DFT results

HSE run on Rb2InBiI6 (space group R3), Br substituting for I (site 2 of 2), 1 in 24 finished: calculated width of the largest electronic gap close to EF = 1.823 eV, calculated highest occupied to lowest unoccupied eigenvalue gap = 1.823 eV
HSE run on CsCdVCl6 (cesium cadmium vanadium chloride) (space group P312), neutral interstitial chlorine, 27-atom cell (remark: doubtful) finished: calculated width of the largest electronic gap close to EF = 1.683 eV
HSE run on NaLiZnO2 (sodium lithium zinc oxide) (space group C2/m) finished: calculated width of the largest electronic gap close to EF = 3.427 eV, calculated highest occupied to lowest unoccupied eigenvalue gap = 3.427 eV
HSE run on alpha-TeO2 finished: calculated width of the largest electronic gap close to EF = 4.165 eV, calculated highest occupied to lowest unoccupied eigenvalue gap = 4.165 eV [experiment: band gap 3.58 eV (powder, 295 K, diffuse reflectance)]